First-principles data

δ1-MoN by revTPSS => volume 10 Å³/atom [measured: MoN (P63mc): volume 10.01 Å³/atom (diffraction)]
Sn₂S₂SeTe (Pm) by r2SCAN+rVV10 => volume 26 Å³/atom
GaScIn2N4 (I4/mmm), at 8 GPa by GGA-PBEsol => volume 11 Å³/atom
Cs₂RbCl₃ (P3̄m1) by mBEEF => volume 42 Å³/atom
Ba₂CuAg₃O₄ (C2/m) by GGA-PBEsol => volume 18 Å³/atom
Zr₄CdGa (I422) by PET-OMAD-S (machine-learned potential) => volume 21 Å³/atom
Ca₂Mg₃Al (R3̄m) by r²SCAN => volume 26 Å³/atom
LaNbO₄ (Cmc2₁) by GGA-PBEsol => volume 13 Å³/atom [measured: LaNbO4 (C2/c): volume 13.85 Å³/atom (diffraction)]
BaPtF₆ (R3̄m) by GGA-PBEsol => volume 15 Å³/atom
HgZn₂SeTe₂ (Imm2) by HISS => volume 28 Å³/atom
CuSnO₂ (P6₃/mmc) by PET-OMat-S (machine-learned potential) => volume 13 Å³/atom
Hg₄SSeTe₂ (Amm2) by optB88-vdW => volume 32 Å³/atom
Pb₂Hg₂SeTe₃ (R3̄m) by r²SCAN => volume 30 Å³/atom
Pb₆S₅ (C2/m) by HSE => volume 28 Å³/atom
Ga₂TeSe₂ (Cm) by r2SCAN+D3(BJ) => volume 27 Å³/atom [measured: Ga2TeSe2 (I41md): volume 28.26 Å³/atom (diffraction)]
LaAl2B2 (P-3m1) by r2SCAN+D3(BJ) => volume 16 Å³/atom